First-principles data

crystal  space group  system  theory  remark  result  experiment
BeLa$_{3}$PS$_{4}$  P$\bar{4}$3m, cubic  (111)-plane biaxial strain: +2.4%  PET-OMAD-S (machine-learned potential)  -  energy difference ΔE with respect to the unstrained lattice 7.878 meV atom⁻¹; mean in-plane normal stress in the tension-positive convention 2.114 GPa  -
K$_{2}$SnGeBr$_{6}$  Pm, monoclinic  -  r2SCAN meta-GGA  doubtful  effective mass of electrons 0.70 m_0  -
AgCuAl2  P-6m2  -  EAM (force field)  doubtful: it relaxed to a cell whose proportions differ from the given one's by over 8%  C$_{44}$ 21.38 GPa; VRH Poisson's ratio 0.371; polycrystalline longitudinal sound velocity 4.869 km/s; polycrystalline transverse sound velocity 2.206 km/s; Θ$_{D}$ (elastic) 296.3 K  -
CdSn3O4  -  sheet  r2SCAN meta-GGA  -  effective mass of electrons 2.55 m_0  -
Ti$_{3}$SnS$_{8}$  -  two-dimensional crystal  r2SCAN meta-GGA  -  E$_{vac}$ − E$_{CBM}$ 6.24 eV  -
AlIn$_{3}$AsSb$_{3}$  R3m, rhombohedral  -  r2SCAN meta-GGA  -  C$_{33}$ 95.17 GPa; C$_{44}$ 22.69 GPa; VRH Poisson's ratio 0.277; estimated Vickers hardness (empirical correlation) 3.930 GPa; polycrystalline longitudinal sound velocity 3.995 km/s; polycrystalline transverse sound velocity 2.219 km/s  -
GaAlAsSb  Pmm2  -  PET-OMat-S (machine-learned potential)  -  Θ$_{D}$ (elastic) 297.1 K  -
Ni$_{3}$Cu$_{3}$Sn$_{2}$  Pmm2, orthorhombic  (001)-plane biaxial strain: +0.5%  MACE-MPA-0 (machine-learned potential)  -  average volume per atom 13.7 Å³/atom  -
PdNi3SiGe3  Pm  +3.38% shear strain between [001] and [010]  r2SCAN meta-GGA  -  DOS near E$_{F}$ (about ±0.2 eV) 0.292 states/eV per atom  -
MgZnO$_{2}$  Cm, monoclinic  -2.4% uniaxial strain parallel to [010]  GGA-PBE  -  effective mass of electrons 0.26 m_0  -
CuAl  P-6m2  -0.75% uniaxial strain along [0001]  EAM (force field)  -  energy difference ΔE with respect to the unstrained lattice 0.455 meV atom⁻¹; σ (uniaxial, tension positive) -1.434 GPa  -
zinc-blende SiGe  -  -  DFT-LDA  -  average volume per atom 20.6 Å³/atom  -
Ni$_{2}$CuSn  F$\bar{4}$3m, cubic  at 4.5 GPa  r2SCAN+rVV10  -  computed bandgap energy 0.00 eV  -
SrAl$_{2}$TiO$_{6}$  R32, rhombohedral  at 12 GPa  CHGNet 0.3.0 (machine-learned potential)  -  average volume per atom 9.7 Å³/atom  -
Cd2HgS3  I-4m2  -2% biaxial strain in the (001) plane  r2SCAN meta-GGA  -  energy difference ΔE with respect to the unstrained lattice 3.150 meV atom⁻¹; mean in-plane normal stress in the tension-positive convention -0.930 GPa  -
HgIn  R$\bar{3}$m, rhombohedral  (0001)-plane biaxial strain: +2.4%  LDA+SOC  -  DOS near E$_{F}$ (about ±0.2 eV) 0.459 states/eV per atom; average v$_{F}$ 12.05 10⁵ m/s  -
Li$_{8}$HfO$_{6}$  R$\bar{3}$, rhombohedral  (11$\bar{2}$0)-plane biaxial strain: -1.2%  GGA-PBEsol  -  average volume per atom 8.6 Å³/atom  -
BST50 (BaSrTi$_{2}$O$_{6}$)  Fm$\bar{3}$m, cubic  -  PET-OMat-S (machine-learned potential)  -  average volume per atom 12.7 Å³/atom  -
ScIn3O6  R3  -  PBE+U  doubtful  directional harmonic mean hole mass ⟨1/m$_{h}$*⟩⁻¹ 1.969 m_0  -
TiVO4  I-4m2  -  RPBE  doubtful: it includes the strain energy of another functional's geometry  energy relative to the P2 phase 101.1 meV atom⁻¹  -
TaNiAl$_{2}$  I$\bar{4}$m2, tetragonal  -  EAM (force field)  doubtful: it relaxed to a cell whose proportions differ from the given one's by over 8%  average volume per atom 15.2 Å³/atom  -
Mo$_{2}$S$_{3}$Se  P3m1, trigonal  +1.2% uniaxial strain parallel to [11$\bar{2}$0]  PBE+D3(BJ)  -  lattice parameter along the a axis 3.182 Å; c lattice constant 12.21 Å; theoretical density 5.651 g/cm^3; average nearest-neighbor distance 2.418 Å; shortest S nearest-neighbour distance 2.394 Å; distance from sulfur to the furthest atom in its first coordination sphere 2.413 Å  -
germanium (Ge)  Ia$\bar{3}$, cubic  -  GGA-PBE  -  DOS near E$_{F}$ (about ±0.2 eV) 0.205 states/eV per atom  -
α-sodium trioxovanadate(V)  -  (001)-plane biaxial strain: -1%  GGA-PBE  doubtful  effective mass of electrons 5.39 m_0  -
zirconium orthosilicate (ZrSiO$_{4}$)  F$\bar{4}$3m, cubic  -  PET-MAD-S 1.6+D3(BJ) (machine-learned potential)  -  average volume per atom 23.1 Å³/atom  ZrSiO4 (I41/amd): volume = 10.86 Å³/atom (diffraction)
BaPbZr2O6  Pmm2  +0.5% uniaxial strain along [001]  GGA-PBEsol  -  directional harmonic mean hole mass ⟨1/m$_{h}$*⟩⁻¹ 0.704 m_0; energy difference ΔE with respect to the unstrained lattice 0.183 meV atom⁻¹; σ (uniaxial, tension positive) 0.934 GPa  -
tantalum arsenide (TaAs)  I4$_{1}$md, tetragonal  (001)-plane biaxial strain: -0.5%  MACE-MPA-0 (machine-learned potential)  -  lowest zone-center optical phonon frequency (negative if imaginary) 113.8 cm⁻¹  -
Al5PAs2Sb2  Cm  -1.2% uniaxial strain along [001]  PBE+D3(BJ)  -  effective mass of electrons 0.37 m_0  -
t-hafnium dioxide  -  -  GGA-PBEsol  doubtful  static relative permittivity 61.5  HfO2 (phase not stated): static permittivity = 24
GeTiO$_{3}$  Amm2, orthorhombic  -  PBE0  -  computed bandgap energy 3.71 eV  -
CaCu5-type LaCo$_{5}$  -  (0001)-plane biaxial strain: +2%  CHGNet 0.3.0 (machine-learned potential)  -  energy difference ΔE with respect to the unstrained lattice 5.402 meV atom⁻¹; mean in-plane normal stress in the tension-positive convention 3.079 GPa  -
SnNBr  -  two-dimensional crystal  GGA-PBEsol  -  ionization potential 6.35 eV  -